Calculated properties

## rhombohedral AgAu3O2 (R-3m, no. 166), -1.5% equibiaxial strain in (0001)
DFT (PBEsol) results
electron band mass: 0.76 m0

## titanium dioxide(B) (C2/m, no. 12), +3.6% [010] uniaxial strain
GLLB-SC results
theoretical min. direct gap: 4.968 eV
observed: unstrained TiO2 (anatase, I41/amd): smallest direct gap 3.5 eV

## rhombohedral HfNb3WC5 (R3m, no. 160), +0.5% equibiaxial strain in (0001)
DFT (PBEsol) results
electronic density of states near the Fermi level (within about 0.2 eV): 0.306 states/eV per atom
E_strain: 1.033 meV per atom
mean biaxial stress (tension positive): 3.017 GPa

## potassium iodide, nanosheet, in the unit cell of TlI
HSE06@PBE results
E_vac − E_CBM: 1.50 eV

## rhombohedral Mo2Si5C7 (R3m, no. 160)
PET-OMAD-S (machine-learned potential) results
remark: without LO-TO splitting
highest Γ-point phonon frequency: 864 cm^-1

## tin dioxide, nanosheet
HSE06@PBE results
theoretical min. direct gap: 4.635 eV

## rhombohedral yttrium orthoaluminate (R3m, no. 160)
MACE-MPA-0 (machine-learned potential) results
volume: 10.3 Å³/atom
observed: YAlO3 (P63/mmc): volume 12.34 Å³/atom (diffraction)

## CaCl2-type calcium bromide
vdW-DF-cx results
hole effective mass mh* harmonically averaged over directions: 0.934 m0

## hexagonal lanthanum bromide (P6_3/m, no. 176)
revPBE+D3 results
theoretical bandgap energy: 3.09 eV
observed: band gap 5.9 eV

## cubic perovskite potassium niobate
DFT-LDA results
volume: 12.2 Å³/atom
observed: KNbO3 (P4mm): volume 12.98 Å³/atom (diffraction)

## orthorhombic Ba2MnOs4Si4 (Cmcm, no. 63)
DFT (PBE) results
largest local spin magnetic moment μ_spin: 3.840 μB

## tetragonal TaSbO5 (I4mm, no. 107), under 2.5 GPa pressure
DFT (PBE) results
volume: 18.7 Å³/atom

## wurtzite GaN (P63mc), -2.4% uniaxial strain along [1-100]
Stillinger-Weber (force field) results
volume: 11.4 Å³/atom
observed: unstrained GaN (P63mc): volume 11.52 Å³/atom (diffraction)

## CsCl-type LuAu, +3% equibiaxial strain in (001)
DFT (r2SCAN) results
remark: doubtful: the k-mesh, or the interpolation on it, may be too coarse
electronic density of states near the Fermi level (within about 0.2 eV): 0.478 states/eV per atom

## tetragonal Fe4Co3Ni (P4/mmm, no. 123)
MEAM (force field) results
Hill shear modulus: 69.93 GPa
modulus of elasticity (Hill average): 188.3 GPa
elastic stiffness c11: 235.0 GPa
elastic stiffness c12: 189.6 GPa
elastic stiffness c13: 191.2 GPa
elastic stiffness c33: 229.1 GPa

## molybdenum disulfide, nanosheet
DFT (PBE) results
E_vac − E_CBM: 4.27 eV